Benchmark for C4H6NiS6 (P21/c)

Volume
- calculated, r2SCAN+rVV10: 14.41 Å³/atom
- measured: 15.35 Å³/atom (297 K, diffraction)